Computed values

compound & system & method & volume [Å³/atom] & expt. \\
\hline
β-BaB$_{2}$O$_{4}$ & uniaxial [0001] strain of -1% & PET-OMat-S (machine-learned potential) & 14 & unstrained BaB2O4 (R3c): volume = 13.87 Å³/atom (298 K, diffraction) \\